First-principles data

crystal; symmetry; system; measured; method; remark; result
O4 Pb3 Sn1; Pmm2, #25; -; -; rev-vdW-DF2; -; E_form -1.3 eV/atom
In2 S3; R-3, #148; (11-20)-oriented surface, thickness t = 9.7 Å; -; r2SCAN; doubtful: it includes the strain energy of another functional's geometry; surface energy γ 0.4 J m-2
Hf3 S1 Se5; Cm, #8; -; -; PET-OMAD-S+D3(BJ) (machine-learned potential); without LO-TO splitting; maximum zone-center phonon frequency (no LO-TO splitting) 297 cm-1
C2 Mo1 S2 W1; Cm, #8; (010)-oriented surface, thickness t = 5.6 Å; -; LDA; -; surface energy γ 0.1 J m-2
AlGaP2; P-4m2; neutral Ga-on-P antisite, 32-atom cell, from the pure elements; -; LDA; doubtful: it includes the strain energy of another functional's geometry; E_f 3.0 eV
Sn3Si; Fmm2; -; -; PBEsol; doubtful: it includes the strain energy of another functional's geometry; E_form 0.2 eV/atom
Hf3MoW2C3N3; P31m; -; -; r2SCAN; doubtful: it includes the strain energy of another functional's geometry; E_form -0.7 eV/atom
Ba2 Bi1 In1; Amm2, #38; (110)-oriented surface, thickness t = 7.2 Å; -; PBE; -; surface energy γ 0.4 J m-2
Ga3AlN2P2; Cm; (010) surface, 5.3 Å film; -; LDA; -; ionization potential 5.6 eV
Ag1 Pb1 Y1; P-62m, #189; -; -; LDA; -; D(E) averaged from about 0.2 eV below to about 0.2 eV above E_F 0.162 states/eV per atom
Mg1 P2 S6 Ti1; C2, #5; sheet, 1 monolayer; -; r2SCAN; "not the ground state; doubtful: it includes the strain energy of another functional's geometry"; E_form -0.9 eV/atom
cubic Laves phase Pt2Y; -; -; -; PBE; doubtful; D(E) averaged from about 0.4 eV below to about 0.4 eV above E_F 0.587 states/eV per atom
PtFeCo3Ni3; C2/m; -; -; revPBE; -; "D(E) averaged from about 0.4 eV below to about 0.4 eV above E_F 1.034 states/eV per atom; spin polarization near E_F -60.58 %; maximum spin magnetic moment on a single atom 2.868 μB"
ZnSnO3; C2/m; -; ZnSnO3 (R-3): band gap = 3.7 eV (powder, optical absorption); PBE; -; computed band gap 0.6 eV
Se6 Ti1 Zr2; C2/m, #12; sheet, N = 2 layers; -; LDA; -; D(E) averaged from about 0.2 eV below to about 0.2 eV above E_F 0.148 states/eV per atom
As5 Ga4 In1; R3m, #160; Mg at the Ga position (site 1 of 4), 1 in every 16 substituted; -; PBEsol; -; "lattice parameter a 4.062 angstrom; unit-cell parameter c 50.11 angstrom; average nearest-neighbor distance at the 4-coordinate dopant site 2.543 angstrom; volume change per atom 0.457 %"
Nb1 Te4 W1; P-6m2, #187; Bi at the Te position (next to 3 Nb), 1 in every 16 substituted; -; PET-OMat-S (machine-learned potential); doubtful: it includes the strain energy of another functional's geometry; substitution energy 1.4 eV
C2 Ta3 W1; P3m1, #156; Nb at the Ta position (site 2 of 3), 1 in every 12 substituted; -; PBEsol; -; "lattice parameter a 3.088 angstrom; unit-cell parameter c 9.661 angstrom; average nearest-neighbor distance at the 3-coordinate dopant site 2.172 angstrom; volume change per atom 0.069 %"
CsKPdCl4; Imma; -; -; PET-OMAD-S (machine-learned potential); -; volume per atom 32 Å3/atom
rhombohedral GeTe; -; (11-20)-oriented surface, thickness t = 4.2 Å; -; PBE; -; ionization potential 4.4 eV
antimonselite (Sb2Se3); -; -; a = 11.68 Å (300 K, on the paper's own axes); r²SCAN+D3(BJ); -; "lattice parameter a 12.01 angstrom; unit-cell parameter b 3.984 angstrom; unit-cell parameter c 11.58 angstrom"
inverse Heusler Mn2CoSi; -; neutral Co vacancy defect, 32 atoms per supercell; -; LAK; -; "D(E) averaged from about 0.4 eV below to about 0.4 eV above E_F 0.734 states/eV per atom; net spin magnetisation per cell 62.99 μB; maximum spin magnetic moment on a single atom 3.489 μB"
Cd1 Ge1 O6 Sn1 Zn1; R3, #146; -; -; AM05; -; conduction-band effective mass 0.21 m₀
Ba2 O6 Sb1 V1; Pm, #6; -; -; revPBE; -; volume per atom 19 Å3/atom
Ga2 Se1 Te1; R3m, #160; -; GaTe0.5Se0.5 (alloy, monoclinic, C2/m): band gap = 1.8 eV (nanostructure, photoluminescence); HSE06@PBE; -; computed band gap 0.7 eV
Mg1 O2 Zn1; P-4m2, #115; -; Mg0.5Zn0.5O (alloy): band gap = 4.5 eV (film, metastable solid solution); r²SCANh+D4; -; "computed maximum gap around the Fermi energy 3.401 eV; computed energy separation between the highest filled and lowest empty states 3.401 eV"
K3 Na1 Te2; P-4m2, #115; -; -; PBE; -; E_form -1.0 eV/atom
As1 Ga6 Sb5; Pmm2, #25; In at the Ga position (site 1 of 4), 1 in every 12 substituted; -; PBE0; -; "computed maximum gap around the Fermi energy 1.141 eV; computed energy separation between the highest filled and lowest empty states 1.141 eV"
3R-WS2; R3m; sheet, 1 layer; WS2 (R3m): ionisation energy = 5.74 eV (film, 1 layer); SCAN; -; ionization potential 5.9 eV
Si3 Sn1; P-4m2, #115; -; -; PBE; -; "computed maximum gap around the Fermi energy 0.220 eV; computed energy separation between the highest filled and lowest empty states 0.220 eV"
Sr3SnHf2O9; Cmmm; -; -; PBEsol; -; "calculated density 7.169 g/cm3; nearest-neighbor distance averaged over all atoms 2.206 angstrom; lattice parameter a 5.768 angstrom; unit-cell parameter b 17.30 angstrom; unit-cell parameter c 4.096 angstrom; mean separation ⟨d⟩ between hafnium and its 6 closest neighbors 2.044 angstrom"
S4 Sn1 Sr2; Ama2, #40; neutral Sn vacancy defect, 28-atom simulation cell, with respect to the elemental phases; -; PBEsol; -; E_f 3.4 eV